Simulation summary

We ran AFQMC on the volume (with the RPA's size correction and r2SCAN's curve) on beta-lutetium pyrosilicate and found that its auxiliary-field QMC bulk modulus B is 153 GPa and its volume from auxiliary-field quantum Monte Carlo is 12.74 A^3/atom. In the lab, it shows a volume of 12.51 Å³/atom (293 K, diffraction).
When HfBaSe₃ [Pnma, #62] is calculated with DD-r2SCANH with spin-orbit coupling, the calculated band gap Eg is 1.3 eV.